Simulation summary

Al4CuRu (I422), uniaxial strain ∥ [110]: +0.5% / optB88-vdW / volume per atom 15.9 Å³/atom
GeS2Sb2Te2 (R3m), under an applied pressure of 2 GPa / rev-vdW-DF2 / volume per atom 25.1 Å³/atom
C3GeSn4 (P3m1) / rev-vdW-DF2 / volume per atom 19.0 Å³/atom
Al3C5Hf3 (P6_3/mmc) / GGA-PBE / volume per atom 12.0 Å³/atom
Hg4SSeTe2 (P-42m) / GGA-PBEsol / volume per atom 30.8 Å³/atom
WC (Fm-3m) / PET-MAD-S 1.6 (machine-learned potential) / volume per atom 10.3 Å³/atom [lab value: WC (P-6m2): volume = 10.32 Å³/atom (diffraction)]
bixbyite O3Y2 / SevenNet-0 (machine-learned potential) / volume per atom 15.3 Å³/atom [lab value: volume = 14.90 Å³/atom (295 K, diffraction)]
ReS4Tl (I4_1/amd), under an applied pressure of 3 GPa / GGA-PBE / volume per atom 27.4 Å³/atom
AsSSe2Tl3 (Cm), +2.25% (001) biaxial strain / GGA-PBEsol / volume per atom 27.6 Å³/atom
Ag2CuO3 (C2/c) / GGA-PBEsol / volume per atom 13.0 Å³/atom
As2Ga2InP (P3m1) / PBE+D3(BJ) / volume per atom 23.8 Å³/atom
B2 AgSc / r2SCAN+SOC / volume per atom 19.9 Å³/atom [lab value: volume = 19.86 Å³/atom (diffraction)]